pyrite-type OsS$_{2}$ by DFT (r2SCAN) -> cell volume per atom 14.9 A^3/atom [measured: volume = 14.79 Å³/atom (diffraction)]
CoPd$_{2}$Te$_{2}$ (space group Ibam) by DFT (r2SCAN) -> cell volume per atom 18.4 A^3/atom
2H-Ge$_{0.5}$Si$_{0.5}$ by DFT (r2SCAN) -> cell volume per atom 21.3 A^3/atom
SrCaLaBiO$_{6}$ (space group P$\bar{4}$n2) by DFT (r2SCAN) -> cell volume per atom 14.8 A^3/atom
AlVO4 (space group Cmcm) by DFT (r2SCAN) -> cell volume per atom 10.8 A^3/atom
GdP (space group Fm$\bar{3}$m) by DFT (r2SCAN) -> cell volume per atom 23.7 A^3/atom
TaNiGa (space group F$\bar{4}$3m) by DFT (r2SCAN) -> cell volume per atom 15.4 A^3/atom
elpasolite Rb2NaYF6 (space group Fm-3m) by DFT (r2SCAN) -> cell volume per atom 17.2 A^3/atom [measured: volume = 17.59 Å³/atom (diffraction)]